1. rock salt CoO (space group Fm-3m, No. 225), +0.8% equibiaxial strain in (110): DFT-LDA (remark: not the ground state) net magnetic moment 1.18 μB per atom
2. In2TiF6 (space group P-3m1), +2.4% uniaxial strain along [1-100]: HSE06 hybrid DFT mean transverse strain -1.101 %
3. Xe (space group P63/mmc): GLLB-SC mean electron effective mass 0.48 electron masses
4. Co1 Ni3 (space group I4/mmm, No. 139): HSE06 hybrid DFT density of states within about 0.2 eV of the Fermi level 0.412 states/eV per atom, spin polarisation near the Fermi level -49.38 %, largest spin moment on one atom 2.084 μB [observed: Co1 Ni3 (alloy, Fm-3m): ordered moment = 1.9 μB (for Co, neutron diffuse scattering)]
5. Cr1 Ni2 (space group Fmmm, No. 69): MS1 density of states within about 0.4 eV of the Fermi level 0.719 states/eV per atom, spin polarisation near the Fermi level -1.83 %, largest spin moment on one atom 2.243 μB
6. ordered Si0.5Ge0.5S2 (space group I-4, No. 82), -1% equibiaxial strain in (100): HSE12s computed band gap 3.76 eV
7. Cr1 Ir1 Ti1 Zn1 (space group F-43m, No. 216): PET-OMat-S (machine-learned potential) volume 14.3 Å³ per atom
8. Ag1 Co6 Cu1 (space group Pmm2, No. 25), at p = 10 GPa: CHGNet 0.3.0 (machine-learned potential) volume 11.3 Å³ per atom
9. Au5Zn3 (space group P4/mmm): MACE-MPA-0 (machine-learned potential) elastic constant C44 42.48 GPa, Poisson's ratio (Hill average) 0.444
10. Ag3 Co2 Ni3 (space group Amm2, No. 38): EAM (force field) volume 13.6 Å³ per atom
11. Cr1 Cu1 Ga2 Ir2 Ti2 (space group P-4m2, No. 115): vdW-DF net magnetic moment 0.15 μB per atom
12. In4 Ni3 Pt1 Sr4 (space group Pm, No. 6): optPBE-vdW density of states within about 0.4 eV of the Fermi level 0.631 states/eV per atom
13. Zr2IrRh3 (space group R-3m): AM05 density of states within about 0.2 eV of the Fermi level 1.045 states/eV per atom
14. Lu1 Pd2 Sb1 (space group Fm-3m, No. 225): r2SCAN meta-GGA volume 18.7 Å³ per atom
15. Au4 Li3 (space group Immm, No. 71): SevenNet-l3i5 (machine-learned potential) (remark: without LO-TO splitting) highest zone-center phonon frequency 380 cm⁻¹
16. rhombohedral Sb: rev-vdW-DF2 volume 31.2 Å³ per atom [observed: volume = 30.20 Å³/atom (diffraction)]